Computed values

compound	space group	method	average volume per atom [Å3/atom]	lab value
Mg2Pt2GeSi	P21/m	r2SCAN	16.5	-
C5 Mo1 W4	Amm2	r2SCAN	10.4	-
Ba1 Bi1 H1 Pd1	P3m1	r2SCAN+rVV10	23.9	-
Cu1 Sr1	P63/mmc	r2SCAN+rVV10	30.6	-
B4 C1 Cs1 N3	P63/mmc	r2SCAN	15.1	-
TaNb4Te3S	Cm	r2SCAN+rVV10	20.4	-
Cd1 Cs3 H5	I4/mcm	r2SCAN+rVV10	23.7	-
Cs1 Nb1 S4 Ta1	P21/m	r2SCAN	25.2	-
Li1 Sb2 Te4	R3m	r2SCAN	29.8	-
Ar1 As4 Ne1 O6	Cm	vdW-DF3-opt2	19.2	-
B2 La1 Os2	Fddd	r2SCAN	15.4	-
Cu2 F6 Ti1	P-31m	r2SCAN+rVV10	11.6	-
Rb2Zn3O4	Ibam	r2SCAN+rVV10	15.3	-
Cu2 Se4 Si1 Tl2	Ibam	r2SCAN+rVV10	23.1	-
Hg1 In2 Se4	I-4	HSE06+D3	27.5	volume 28.00 Å³/atom (diffraction)
Ag1 Al5 S8	F-43m	r2SCAN	18.5	-